Simulation summary

With HISS, we obtain for orthorhombic Ca₂ZrSnO₆ (Pmm2) (remark: doubtful) a reciprocal of the direction-averaged inverse hole effective mass of 1.470 m_0. With optPBE-vdW, we obtain for rhombohedral Mg₃Sc₂O₆ (R3m) a reciprocal of the direction-averaged inverse hole effective mass of 1.382 m_0. Calculations on A-type Y2O3 (P-3m1) (-3.6% uniaxial strain along [1-100]) with PBEsol yield a reciprocal of the direction-averaged inverse hole effective mass of 0.870 m_0, a strain energy Es of 5.968 meV atom⁻¹ and a uniaxial normal stress (compression negative) of -4.171 GPa. Calculations on rhombohedral LiCa₂AgCl₆ (R3) (pressurized to 2 GPa) with PBEsol (remark: doubtful) yield a reciprocal of the direction-averaged inverse hole effective mass of 3.372 m_0. Calculations on monoclinic Cd₂Sn₃O₈ (C2/m) with LDA (remark: doubtful) yield a reciprocal of the direction-averaged inverse hole effective mass of 3.334 m_0. Calculations on orthorhombic selenium(IV) oxide (Pmc2₁) ((010) in-plane biaxial strain of +2%, no out-of-plane cell relaxation) with GAM yield a reciprocal of the direction-averaged inverse hole effective mass of 1.963 m_0 and a 50th-percentile optical transition energy of 6.879 eV. With LDA (VWN), we obtain for rhombohedral LaYScAlO₆ (R3) (remark: doubtful) a reciprocal of the direction-averaged inverse hole effective mass of 1.049 m_0. With PBEsol, we obtain for rhombohedral RbSbSeTe (R3m) (remark: doubtful) a reciprocal of the direction-averaged inverse hole effective mass of 0.689 m_0. With r²SCAN, we obtain for NaIBr2 (R-3m) a reciprocal of the direction-averaged inverse hole effective mass of 1.391 m_0. As measured, unstrained CuAlO2 (delafossite 3R, R-3m) has a hole mass of 0.6 m_e (single crystal, in the basal plane, 300 K, ARPES). Calculations on 3R-cuprous aluminate (under uniaxial strain of -2% in the [0001] direction) with r²SCAN (remark: doubtful) yield a reciprocal of the direction-averaged inverse hole effective mass of 3.128 m_0. With GAM, we obtain for monoclinic Ga₂Al₂P₃Sb (Cm) a reciprocal of the direction-averaged inverse hole effective mass of 0.247 m_0. With revTPSS, we obtain for tetragonal CuGa₂PS₂ (I-4m2) a reciprocal of the direction-averaged inverse hole effective mass of 0.328 m_0. With SOGGA11, we obtain for monoclinic C₁₀H₆O₆ (C2/c) (remark: doubtful) a reciprocal of the direction-averaged inverse hole effective mass of 5.021 m_0. With PBEsol, we obtain for tetragonal YTaN₂O (P4mm) (pressurized to 10 GPa) a reciprocal of the direction-averaged inverse hole effective mass of 0.383 m_0. Calculations on villiaumite (sodium fluoride) ((001)-plane biaxial strain: -0.8%) with PBEsol+D3(BJ) yield a reciprocal of the direction-averaged inverse hole effective mass of 2.229 m_0, a strain energy Es of 0.970 meV atom⁻¹ and an average in-plane stress (tensile positive) of -1.189 GPa. With EV93, we obtain for trigonal Li₂AgF₃ (P-3m1) (remark: doubtful) a reciprocal of the direction-averaged inverse hole effective mass of 3.257 m_0. Calculations on triclinic ZnGa₃AsTe₄ (P1) with AK13 yield a reciprocal of the direction-averaged inverse hole effective mass of 0.344 m_0. Calculations on triclinic C₁₆H₁₁BrO (P1) with rVV10 yield a reciprocal of the direction-averaged inverse hole effective mass of 2.473 m_0. Calculations on trigonal ordered Sc₀.₅Ga₀.₅N (P3m1) (pressurized to 1.5 GPa) with PBEsol yield a reciprocal of the direction-averaged inverse hole effective mass of 2.326 m_0. With LDA, we obtain for rhombohedral Mg₂Pb₅S₅Se₂ (R3m) (remark: doubtful: the gap is so narrow that the bands may be inverted) a reciprocal of the direction-averaged inverse hole effective mass of 0.168 m_0. With r2SCAN+D3(BJ), we obtain for monoclinic C₆H₆IP (P2₁/m) a reciprocal of the direction-averaged inverse hole effective mass of 2.985 m_0. With mBJ, we obtain for rhombohedral ordered In₀.₅Al₀.₅Sb (R3m) ((0001)-plane biaxial strain: +2%) a reciprocal of the direction-averaged inverse hole effective mass of 0.145 m_0. With LDA, we obtain for C26H8Cl2F14N2O4 (P-1) (remark: doubtful) a reciprocal of the direction-averaged inverse hole effective mass of 4.669 m_0. With HISS, we obtain for monoclinic C₁₀H₆B₂F₄N₄ (C2/m) (remark: doubtful) a reciprocal of the direction-averaged inverse hole effective mass of 2.216 m_0. Calculations on tetragonal BaYSe₂F (P4/mmm) with mBEEF yield a reciprocal of the direction-averaged inverse hole effective mass of 0.519 m_0. With PBEsol, we obtain for RaO (P63/mmc) (remark: doubtful) a reciprocal of the direction-averaged inverse hole effective mass of 1.074 m_0. With GLLB-SC, we obtain for trigonal PbBeZnSe₃ (P3m1) a reciprocal of the direction-averaged inverse hole effective mass of 0.457 m_0. With r²SCAN, we obtain for monoclinic MgAgInTe₃ (Cm) (remark: doubtful) a reciprocal of the direction-averaged inverse hole effective mass of 0.628 m_0. With PBEsol, we obtain for monoclinic TlNbO₄ (P2/c) (remark: doubtful) a reciprocal of the direction-averaged inverse hole effective mass of 1.277 m_0. Calculations on orthorhombic thiourea (P2₁2₁2) (pressurized to 0.5 GPa) with LDA (remark: doubtful) yield a reciprocal of the direction-averaged inverse hole effective mass of 1.491 m_0. Calculations on Pb2Ti4O9F2 (C2/m) (-2% biaxial strain in the (010) plane) with optB88-vdW yield a reciprocal of the direction-averaged inverse hole effective mass of 1.640 m_0. With PBEsol+D3, we obtain for rhombohedral bismuth oxide fluoride (R-3m) a reciprocal of the direction-averaged inverse hole effective mass of 1.524 m_0.